{"compound": "tetragonal HfAu2", "space_group": "I4/mmm, tetragonal", "method": "r2SCAN", "volume [Å³/atom]": 18}
{"compound": "NaDyW2O8", "space_group": "I-4", "method": "HSE06", "volume [Å³/atom]": 13}
{"compound": "FeRh3", "space_group": "I4/mmm", "method": "r2SCAN", "volume [Å³/atom]": 13}
{"compound": "tetragonal NbAs", "space_group": "I41md, tetragonal", "method": "r²SCAN+rVV10", "volume [Å³/atom]": 17, "expt.": "volume 17.39 Å³/atom (diffraction)"}